Calculated properties

| Compound | Space group | System | Method | Remark | Result | measured |
|---|---|---|---|---|---|---|
| trigonal Ni4Bi3Sb | P-3m1, No. 164 | 50% unlike-species pairs, P-3m1 ordering | MACE-MPA-0 (machine-learned potential) | - | formation enthalpy -0.1 eV/atom | - |
| hexagonal WReS2Se2 | P-6m2, No. 187 | P = 6 GPa | SCAN | - | spin polarisation in the vicinity of the Fermi level 22.87 %; max. atomic spin moment ms 0.535 μB | - |
| SnSi4C3Ge2 | P3m1 | at 5 GPa | GGA-PBEsol | - | atomic volume 15 A^3/atom | - |
| fluorite-type CoSi2 | Fm-3m | - | PET-OMat-S (machine-learned potential) | without LO-TO splitting | highest optical phonon frequency at Γ 342 cm-1 | - |
| cubic WS3 | Pm-3m, No. 221 | - | GGA-PBE | - | formation enthalpy 0.0 eV/atom | - |
| HfZrW2Mo2 | Imm2 | - | PET-MAD-S 1.6 (machine-learned potential) | - | bulk elastic modulus 173 GPa | - |
| LN-type ZnSnO3 | - | - | r²SCAN | - | atomic volume 11 A^3/atom | - |
| Co3Al | P-3m1 | -1% uniaxial strain along [11-20] | GGA-PBE | - | atomic volume 12 A^3/atom | - |
| GeSi2N4 | R3m | -1.5% uniaxial strain along [0001] | GGA-PBE | without LO-TO splitting | highest optical phonon frequency at Γ 925 cm-1 | - |
| hexagonal ordered Hf0.5Zr0.5N | P-6m2, No. 187 | biaxial ε∥ = -1%, (0001) plane | PET-OMAD-S (machine-learned potential) | - | strain energy 3.858 meV per atom; mean in-plane stress (negative in compression) -5.465 GPa | - |
| tetragonal TaNbV2O10 | P4, No. 75 | - | GGA-PBEsol | - | atomic volume 13 A^3/atom | - |
| monoclinic MgCo3O4 | Cm, No. 8 | - | GGA-PBE | - | max. atomic spin moment ms 2.534 μB | - |
| hexagonal Hf5ZrN6 | P-6m2, No. 187 | biaxial ε∥ = -3.6%, (11-20) plane | MACE-MPA-0 (machine-learned potential) | - | atomic volume 11 A^3/atom | - |
| rhombohedral PdCo3 | R-3m, No. 166 | - | GGA-PBEsol | - | density of states N(E) averaged over approximately EF ± 0.2 eV 1.156 states/eV per atom; average Fermi velocity 2.844 10⁵ m/s; spin polarisation in the vicinity of the Fermi level -71.48 %; max. atomic spin moment ms 1.765 μB | - |
| trigonal Cd2HgZnS4 | P3m1, No. 156 | biaxial ε∥ = -1.6%, (0001) plane | PBE+D3(BJ) | - | atomic volume 24 A^3/atom | - |
| tetragonal Sr2HfTiO6 | I4/m, No. 87 | - | optB88-vdW | doubtful: it includes the strain energy of another functional's geometry | formation enthalpy -3.6 eV/atom | - |
| orthorhombic MoAg | Cmmm, No. 65 | biaxial ε∥ = -2.4%, (010) plane | GGA-PBEsol | - | largest Ag–ligand distance in the first coordination shell 2.937 angstrom; out-of-plane strain ε⊥ for the (010) orientation 3.389 % | - |
| trigonal TiSiC2 | P3m1, No. 156 | biaxial ε∥ = +1%, (0001) plane | r²SCAN | without LO-TO splitting | highest optical phonon frequency at Γ 835 cm-1 | - |
| tetragonal Fe2Au3 | I4/mmm, No. 139 | - | r²SCAN | - | computed VBM–CBM gap 0.0 eV | - |
| orthorhombic SrTiO3 | Amm2, No. 38 | P = 3 GPa | GGA-PBEsol | - | length of lattice vector a 3.876 angstrom; unit-cell parameter b 5.481 angstrom; unit-cell edge length c 5.480 angstrom; density 5.235 g/cm^3; average nearest-neighbor distance 2.093 angstrom; shortest center-to-vertex distance in the Sr coordination polyhedron 2.732 angstrom | SrTiO3 (Pm-3m) at ambient pressure: density = 5.1 g/cm³ |
| trigonal ordered In0.75Ga0.25Se | P3m1, No. 156 | under uniaxial strain of +2% in the [1-100] direction, other dimensions fixed | PBE0@PBE | - | computed VBM–CBM gap 1.4 eV | - |
| w-BN | P63mc | - | PET-MAD-S 1.6 (machine-learned potential) | without LO-TO splitting | highest optical phonon frequency at Γ 1144 cm-1 | BN (hexagonal, P63/mmc): highest zone-centre phonon = 1370 cm⁻¹ (Lorentz oscillator parameters from literature infrared data) |
| Mo | Im-3m | - | CHGNet 0.3.0 (machine-learned potential) | - | bulk elastic modulus 292 GPa | bulk modulus = 261 GPa (293 K) |
| Hg4SSeTe2 | R3m | - | GGA-PBE | - | formation enthalpy -0.1 eV/atom | - |
| IrNiSi | F-43m | - | GGA-PBEsol | without LO-TO splitting | highest optical phonon frequency at Γ 270 cm-1 | - |
| rhombohedral Sn3PtS7Se | R3m, No. 160 | +0.5% strain applied along the [0001] axis | GGA-PBEsol | doubtful | electron effective mass m* 0.50 mₑ | - |
| monoclinic SnSi2O6 | C2, No. 5 | biaxial ε∥ = +0.8%, (001) plane | GGA-PBE | - | computed direct gap Eg,dir 3.628 eV | - |
| w-AlN | - | biaxial ε∥ = -0.8%, (0001) plane | SevenNet-l3i5 (machine-learned potential) | - | min. optical phonon freq. at Γ (imag. as negative) 234.0 cm-1 | - |
| monoclinic In5Ga3Se5S3 | Pm, No. 6 | biaxial ε∥ = +3%, (001) plane | PBE+D3(BJ) | - | atomic volume 27 A^3/atom | - |
| tetragonal YScN2 | P4/mmm, No. 123 | +1.8% shear, axes [001] and [110] | PBE0 | - | computed direct gap Eg,dir 1.672 eV | - |
| tetragonal Fe2CoAl | P4/mmm, No. 123 | - | LDA | - | density of states N(E) averaged over approximately EF ± 0.2 eV 0.989 states/eV per atom; average Fermi velocity 2.310 10⁵ m/s; spin polarisation in the vicinity of the Fermi level -48.76 %; max. atomic spin moment ms 1.847 μB | - |
| LiOH | P4/nmm | - | MACE-MPA-0+D3(BJ) (machine-learned potential) | - | formation enthalpy -1.7 eV/atom | formation enthalpy = -484 kJ/mol |